Task: estimate the PET-MAD-S 1.6 (machine-learned potential) result for ScAl3N4 (Pm-3m) (+1% uniaxial strain along [110]) (remark: without LO-TO splitting).
Answer: highest-frequency Γ mode without LO–TO splitting 731 cm-1

Q: What does DFT-PBEsol give for ordered Ge₀.₃₇₅Si₀.₆₂₅ (No. 38) ((001) plane strained biaxially by +4.5%, remaining dimensions unchanged) (remark: without LO-TO splitting)?
A: The highest-frequency Γ mode without LO–TO splitting is 429 cm-1.

Task: estimate the DFT-PBE result for TiO₂ (No. 227) (remark: without LO-TO splitting).
Answer: highest-frequency Γ mode without LO–TO splitting 970 cm-1
In experiments on TiO2 (rutile, P42/mnm), the highest zone-centre phonon is 826 cm⁻¹ (Raman-active B2g mode).

Q: What does PET-MAD-S 1.6 (machine-learned potential) give for Pb₃Si (No. 156) (remark: without LO-TO splitting)?
A: The highest-frequency Γ mode without LO–TO splitting is 282 cm-1.

Q: What does MACE-MPA-0 (machine-learned potential) give for Ti₄Al₂CO (No. 164) (remark: without LO-TO splitting)?
A: The highest-frequency Γ mode without LO–TO splitting is 592 cm-1.

Task: estimate the DFT-PBEsol result for KIn₂Cl₃ (No. 71) (remark: without LO-TO splitting).
Answer: highest-frequency Γ mode without LO–TO splitting 143 cm-1

Task: estimate the rigid-ion Morse (force field) result for Zn₂TiGeO₆ (No. 146) (remark: without LO-TO splitting).
Answer: highest-frequency Γ mode without LO–TO splitting 833 cm-1

Task: estimate the EAM (force field) result for W7Co (C2/m) (remark: not the ground state; without LO-TO splitting).
Answer: highest-frequency Γ mode without LO–TO splitting 243 cm-1

Q: What does DFT-PBEsol give for SrSb2O6 (P-31m) (on the lattice of CaSb2O6) (remark: without LO-TO splitting)?
A: The highest-frequency Γ mode without LO–TO splitting is 691 cm-1.

Task: estimate the DFT-PBEsol result for rock salt TiC (No. 225) ((111) biaxial strain, ε = +3%) (remark: without LO-TO splitting).
Answer: highest-frequency Γ mode without LO–TO splitting 511 cm-1

Q: What does PET-OMAD-S (machine-learned potential) give for an atomically thin sheet of CuTe (ε_biax = +1% in plane) (remark: without LO-TO splitting)?
A: The highest-frequency Γ mode without LO–TO splitting is 201 cm-1.

Task: estimate the DFT-PBEsol result for ordered Mg₀.₅Zn₀.₅O (No. 8) (remark: without LO-TO splitting).
Answer: highest-frequency Γ mode without LO–TO splitting 540 cm-1

Task: estimate the Stillinger-Weber (force field) result for ordered Cd₀.₄Hg₀.₆Se₀.₆Te₀.₄ (No. 160) (remark: without LO-TO splitting).
Answer: highest-frequency Γ mode without LO–TO splitting 241 cm-1

Task: estimate the PET-MAD-S 1.6 (machine-learned potential) result for WC-type MoP ((0001) biaxial strain, ε = -1.6%) (remark: without LO-TO splitting).
Answer: highest-frequency Γ mode without LO–TO splitting 371 cm-1
In the lab, unstrained MoP (P-6m2) shows a highest zone-centre phonon of 409 cm⁻¹ (single crystal, Raman at room temperature).

Task: estimate the rVV10 result for TiCu (No. 194) (remark: without LO-TO splitting).
Answer: highest-frequency Γ mode without LO–TO splitting 295 cm-1

Q: What does DFT-PBEsol give for SrAgNiAs₂ (No. 119) ((001) biaxial strain, ε = +1%) (remark: without LO-TO splitting)?
A: The highest-frequency Γ mode without LO–TO splitting is 219 cm-1.